HSE06 run on monoclinic Mn3FeB3C (Pm) (remark: doubtful: it relaxed to a cell whose proportions differ from the given one's by over 8%) finished: net magnetization = 1.5 μ_B/atom
GGA-PBEsol run on trigonal NbMn8Fe3 (P3m1), cell parameters taken from NbMn8Ru3 (remark: doubtful) finished: net magnetization = 0.3 μ_B/atom
HSE06 run on monoclinic Cu3Co4Ru (Cm) finished: net magnetization = 1.1 μ_B/atom
N12 run on orthorhombic Hf2FeIr3 (Cmmm), +1.5% strain along the [001] axis, no transverse cell relaxation finished: net magnetization = 0.3 μ_B/atom
r²SCAN run on tetragonal Zr5Ti3Co2Ag6 (I4mm), under an applied pressure of 10 GPa finished: net magnetization = 0.3 μ_B/atom
GGA-PBEsol run on tetragonal Ti2Mn2Co2AlGe (P-4m2), cell parameters taken from Ti2Mn2Ir2AlGe finished: net magnetization = 0.1 μ_B/atom
r²SCAN run on monoclinic V2OF5 (C2), under biaxial strain of -1.2% in the (001) plane finished: net magnetization = 0.4 μ_B/atom
PBEsol+SOC run on trigonal BaNiO2 (P3121) finished: net magnetization = 0.5 μ_B/atom
HSEsol run on rhombohedral Ir3Co4 (R3m) finished: net magnetization = 1.2 μ_B/atom
optB88-vdW run on cubic HfFe4Cu (F-43m) finished: net magnetization = 1.2 μ_B/atom
GGA-PBEsol run on Mn3Ir (I4/mmm), +2.4% biaxial strain in the (001) plane finished: net magnetization = 0.4 μ_B/atom
r²SCAN run on rhombohedral Pt3Ni5 (R3m), FM finished: net magnetization = 0.6 μ_B/atom
GGA-PBEsol run on tetragonal MnSn2 (I4/mcm), under biaxial strain of +2.4% in the (110) plane finished: net magnetization = 0.7 μ_B/atom
DD-PBE0 run on CsCrSe2 (R-3m) finished: net magnetization = 0.8 μ_B/atom
GGA-PBEsol run on orthorhombic Mn3FePd2Ni6 (Pmm2) finished: net magnetization = 1.4 μ_B/atom
LDA run on tetragonal PtCo3Ag3Cu (P-4m2) finished: net magnetization = 0.7 μ_B/atom
GGA-PBEsol run on trigonal Fe3Co3Cu4 (P3m1), cell parameters taken from Fe3Co3Pd4 finished: net magnetization = 1.3 μ_B/atom
r²SCAN run on monoclinic RuRhCo4 (C2/m) finished: net magnetization = 1.6 μ_B/atom
HSE06 run on VSe (Cmcm) finished: net magnetization = 0.0 μ_B/atom
GGA-PBEsol run on orthorhombic Cu2FeGeSe4 (Pmn21) (remark: not the ground state) finished: net magnetization = 0.5 μ_B/atom
BEEF-vdW run on orthorhombic Rh2Ni3 (Immm) (remark: doubtful) finished: net magnetization = 0.6 μ_B/atom
GGA-PBEsol run on Mn5ZnGa4 (P4/mmm) finished: net magnetization = 1.2 μ_B/atom
GGA-PBEsol run on orthorhombic LaFe (Cmcm), cell parameters taken from LaPd finished: net magnetization = 0.7 μ_B/atom
LDA (VWN) run on tetragonal CrPt9Ag2 (P4/mmm), FM finished: net magnetization = 0.2 μ_B/atom
r²SCAN run on H4MnO2Cl2 (C2/m), +1.5% uniaxial strain along [001] (remark: not the ground state) finished: net magnetization = 0.6 μ_B/atom
r²SCAN run on orthorhombic Fe3Co (Immm), under biaxial strain of +1.5% in the (010) plane finished: net magnetization = 2.5 μ_B/atom; vs expt.: unstrained Fe0.75Co0.25 (alloy, Im-3m): saturation moment per atom 2.45 μB (magnetization)
optB88-vdW run on trigonal LaIrCoO6 (P312), under an applied pressure of 2 GPa finished: net magnetization = 0.3 μ_B/atom
r²SCAN run on CoPt5 (C2/m), at 16 GPa finished: net magnetization = 0.6 μ_B/atom
r²SCAN run on cubic Hf2CrMn (Fm-3m), under uniaxial strain of -2% in the [111] direction finished: net magnetization = 0.7 μ_B/atom
GGA-PBEsol run on hexagonal Mn4CuC2As (P-6m2), cell parameters taken from Mn4AuC2As finished: net magnetization = 1.0 μ_B/atom
GGA-PBEsol run on PdNiF6 (R-3), spins up-up-down-down finished: net magnetization = 0.0 μ_B/atom; vs expt.: PdNiF6 (LiSbF6 type, R-3): saturation moment per atom 0.177 μB (4.2 K, magnetization vs 1/H)
GGA-PBEsol run on monoclinic Fe2Ir4Cu3 (C2/m) finished: net magnetization = 0.6 μ_B/atom